First-principles data

Compound	Space group	System	Functional	Remark	Result	lab value
CsInCl2	C2/c	-	PET-OMat-S (machine-learned potential)	doubtful: it relaxed to a cell whose proportions differ from the given one's by over 8%	formation energy -1.55 eV/atom	-
Mg3ZrIr4	P4/mmm	on the lattice of Mg3TaIr4	LAK	-	DOS near E_F (about ±0.2 eV) 0.327 states/eV per atom	-
HfZr2RuN4	#139	-	PET-OMat-S (machine-learned potential)	-	lowest Γ-point phonon frequency excluding acoustic modes (imaginary reported as negative) -105.6 cm-1	-
Cs3KH3Br	Pmmm	-	GGA-PBEsol	-	electron effective mass 0.63 m_e	-
TaPt2Ag	#139	-	r²SCAN	-	average volume per atom 15.9 A^3/atom	-
SrMgSbH	P3m1	-	r²SCAN	-	hole eff. mass (directional harmonic avg.) 0.455 m_e	-
hexagonal lithium iodate	-	+0.8% biaxial strain in the (0001) plane	GGA-PBEsol	-	average volume per atom 13.0 A^3/atom	unstrained LiIO3 (P63): volume 13.44 Å³/atom (diffraction)
Ca6S5Se	#12	-3% uniaxial strain along [100], other dimensions held	r²SCAN	-	calculated VBM–CBM gap 2.55 eV	-
LiLa2AgO2Se2	#115	-	r²SCAN	-	hole eff. mass (directional harmonic avg.) 0.590 m_e	-
NiAu2Ag	Cm	-	MACE-MPA-0 (machine-learned potential)	-	polycrystalline shear wave velocity 1.510 km/s; elastic-constant Debye temperature T_D 200.1 K	-
niobium dioxide (NbO2)	#160	-	r²SCAN	-	calculated VBM–CBM gap 0.00 eV	NbO2 (I41/a): band gap 0.88 eV
yttrium monocarbide (YC)	#166	on the lattice of YB	HSE03	-	calculated VBM–CBM gap 0.00 eV	-
Hg7Se4Te3	#160	on the lattice of Pb7Se4Te3	r²SCAN	-	DOS near E_F (about ±0.4 eV) 0.089 states/eV per atom	-
SrIrRhSe6	#149	-	DFT-LDA	-	formation energy -0.51 eV/atom	-
ordered CaAl1.5In0.5O4	#6	-	GGA-PBEsol	-	formation energy -2.79 eV/atom	-
ScCuSSe	#156	-	MS1	-	formation energy -1.25 eV/atom	-
BaAu2O4	#88	-	AM05	-	calculated VBM–CBM gap 1.48 eV	-
Nb3Mo3NiAl	#25	-	GGA-PBEsol	-	elastic-constant Debye temperature T_D 425.9 K	-
PtZn2Al	#123	-	MACE-MPA-0 (machine-learned potential)	-	average volume per atom 14.5 A^3/atom	-
titanium sesquisulfide (Ti2S3)	#12	-	DFT-LDA	-	DOS near E_F (about ±0.2 eV) 0.621 states/eV per atom	-
PtNi3Ge2	P4mm	-	PET-OMat-S (machine-learned potential)	-	formation energy -0.32 eV/atom	-
ZrTiC2	P-3m1	-	GGA-PBEsol	-	lowest Γ-point phonon frequency excluding acoustic modes (imaginary reported as negative) -188.3 cm-1	-
La4RuAu	#65	-	mBEEF	-	calculated VBM–CBM gap 0.00 eV	-
ZrPd2Au	#139	at 10 GPa	GGA-PBEsol	without LO-TO splitting	maximum zone-center phonon frequency (no LO-TO splitting) 202 cm-1	-